formula & space group & system & functional & remark & result & expt. \\
\hline
L12 Pd3Fe & Pm-3m & - & DFT-PBEsol & - & density of states within about 0.2 eV of the Fermi energy 0.923 states/eV per atom; spin polarization near the Fermi level -50.61 %; arithmetic mean of the Voigt and Reuss shear moduli 78.50 GPa; Hill-averaged Young's modulus 208.3 GPa; elastic stiffness constant C11 263.4 GPa; elastic stiffness constant C12 168.3 GPa & C11 = 206 GPa (L12 ordered (Cu3Au type), 80 K) \\
AuCuSn8 & #21 & +1% isotropic strain within the (001) plane & rSCAN & - & density of states within about 0.2 eV of the Fermi energy 0.426 states/eV per atom & - \\
fcc aluminium & - & - & SCAN & - & density of states within about 0.2 eV of the Fermi energy 0.371 states/eV per atom; Fermi-surface average of v_F 15.26 10⁵ m/s; arithmetic mean of the Voigt and Reuss shear moduli 22.15 GPa; Hill-averaged Young's modulus 60.74 GPa; elastic stiffness constant C11 107.9 GPa; elastic stiffness constant C12 63.99 GPa & shear modulus = 26.2 GPa (fcc), Young's modulus = 70 GPa (fcc), C11 = 107.3 GPa (fcc, single crystal), C12 = 62 GPa (fcc) \\
dihafnium nitride & #136 & at 4 GPa & DFT-PBEsol & - & density of states within about 0.2 eV of the Fermi energy 0.418 states/eV per atom & - \\
Nb2CuAl & #47 & - & DFT (LDA) & - & density of states within about 0.2 eV of the Fermi energy 0.664 states/eV per atom & - \\
Pt3Zn3AlSn & #38 & - & r2SCAN+rVV10 & - & density of states within about 0.2 eV of the Fermi energy 0.278 states/eV per atom & - \\
Cu4CoNiSn2 & #38 & [001] axis strained uniaxially by +1.2% & DFT (LDA) & - & density of states within about 0.2 eV of the Fermi energy 0.570 states/eV per atom; energy relative to the unstrained structure 0.812 meV per atom; longitudinal stress in uniaxial tension (+) or compression (−) 1.670 GPa & - \\
TiNiCuAl & #99 & - & DFT-PBEsol & - & density of states within about 0.2 eV of the Fermi energy 0.844 states/eV per atom; Fermi-surface average of v_F 3.460 10⁵ m/s; spin polarization near the Fermi level 8.08 %; largest atomic spin magnetic moment 0.220 μB & - \\
Cu2NCl & #5 & - & DFT-PBE & - & density of states within about 0.2 eV of the Fermi energy 0.437 states/eV per atom; Fermi-surface average of v_F 3.629 10⁵ m/s & - \\
CoCd2TeO6 & #225 & using the CoPb2TeO6 cell parameters & DFT-PBE & doubtful & density of states within about 0.2 eV of the Fermi energy 0.663 states/eV per atom & - \\
Sr2RuNbO6 & #123 & - & DFT-PBEsol & - & density of states within about 0.2 eV of the Fermi energy 0.270 states/eV per atom; largest atomic spin magnetic moment 0.809 μB & - \\
Pb2FeNbO6 & #123 & - & DFT-PBEsol & - & density of states within about 0.2 eV of the Fermi energy 0.321 states/eV per atom; spin polarization near the Fermi level -48.98 %; largest atomic spin magnetic moment 2.925 μB & PbFe0.5Nb0.5O3 (alloy, rhombohedral perovskite, R3): ordered moment = 0.8 μB (polycrystal, for Fe, 77 K, neutron diffraction) \\
W2MoGe3Si3 & #107 & - & MS2 & - & density of states within about 0.2 eV of the Fermi energy 0.148 states/eV per atom & - \\
Hf3ZrN2 & Amm2 & at 20 GPa & AM05 & - & density of states within about 0.2 eV of the Fermi energy 0.427 states/eV per atom & - \\
TiSSe & #164 & - & LDA+SOC & - & density of states within about 0.2 eV of the Fermi energy 0.288 states/eV per atom & - \\
InGaNAs & R3m & -2% biaxial strain in the (11-20) plane & DFT-PBEsol & - & density of states within about 0.2 eV of the Fermi energy 0.295 states/eV per atom & - \\